First-principles data

Ru₃Nb₄O₁₄ (space group No. 136) by SCAN => enthalpy of formation -2.3 eV per atom
MoSiO₂(PO₄) (space group No. 14) by r²SCAN+U+rVV10 => enthalpy of formation -2.5 eV per atom
Cu₆InGe (space group No. 123) by r²SCAN => enthalpy of formation 0.0 eV per atom
Mo₂Si (space group No. 129) by GGA-PBEsol => enthalpy of formation -0.3 eV per atom
In₄As₃P (space group No. 25) by r²SCAN+rVV10 => enthalpy of formation -0.4 eV per atom
Nb9O (space group Im-3m) by r²SCAN => enthalpy of formation -0.4 eV per atom
Ir5Al4Si (space group R-3m) by r²SCAN => enthalpy of formation -0.9 eV per atom
CrB-type CaSi by r²SCAN => enthalpy of formation -0.6 eV per atom [experimental value: formation enthalpy = -99.21 kJ/mol (powder, 298 K, Knudsen effusion mass spectrometry and microbalance)]
CsBa6HfRu4O18 (space group R3m) by r²SCAN+rVV10 => enthalpy of formation -2.4 eV per atom
Hf₅Hg₂B₈ (space group No. 164) by r²SCAN => enthalpy of formation -0.9 eV per atom
TiTa11WSi3B14 (space group Pmmn) by GGA-PBEsol => enthalpy of formation -0.8 eV per atom
Tl₄Al₆SiS₁₃ (space group No. 120) by r²SCAN => enthalpy of formation -1.1 eV per atom